Simulation summary

[HSE06] sodium lithium sulfide (NaLiS) [Pnma, #62]: theoretical electronic band gap = 4.35 eV
[an optimally tuned hybrid (PBE-based, with a spin-orbit correction)] strontium calcium tin telluride (SrCa₂SnTe₄) [I4/mmm, #139]: theoretical energy difference ΔE_g between the smallest direct and fundamental band gaps using the optimally tuned (OT) hybrid = 0.02 eV
[r²SCAN] Ca₂MgGeO [Imma, #74]: V/N = 18.9 Å^3/atom
[derived from HSE06, and from the study of a defect (r²SCAN, against HSE06's band edges)] SrB5C2N2H3 [Cmc21], Be on B's site: energy distance of the dopant acceptor level from the valence or conduction band edge, whichever is closer = 1.05 eV
[r²SCAN] lanthanum platinum oxide (La₄Pt₆O₁₉) [Pn3̄, #201]: V/N = 13.5 Å^3/atom
[r²SCAN] intermetallic FeCoNiGa [F4̄3m, #216]: maximum local moment m_max = 3.14 Bohr magnetons, net magnetization = 1.34 T, spin polarization ratio at the Fermi energy (absolute value) = 37 %, E(lowest non-FM order) − E(FM) = 95 meV per magnetic atom
[r²SCAN] intermetallic PtSn₄ (010) surface [Ccce, #68]: work function Φ = 4.20 eV; vs experiment: PtSn4 (orthorhombic PtSn4, Ccce): work function = 4.7 eV (film, (010) face, photoemission secondary electron cut-off)
[r²SCAN] lutetium nickel boride (Lu₃Ni₇B₂) [P6₃/mmc, #194], (101̄3) face, no spin: E_surf = 2.05 J/m²
[r²SCAN] SrCa3Zr16C12N8 [R-3m], (0001) surface: work function Φ = 2.70 eV
[BEEF-vdW, on RPBE's structures] Co3IrGe6Te2 [P1], (001) surface, slab: large: adsorption energy ΔE_H calculated with the BEEF-vdW functional = -0.12 eV, adsorption energy ΔE_S calculated with the BEEF-vdW functional = -0.11 eV, E_ads(H) − E_ads(S) (BEEF-vdW) = -0.01 eV
[LDA] holmium erbium tantalum boride (Ho₃Er₃Ta₄B₂₀) [P6/mmm, #191]: rigidity modulus = 228 GPa, elastic modulus (E) = 520 GPa
[HSE06] SrPb2In2O8 [P21/m]: theoretical electronic band gap = 1.24 eV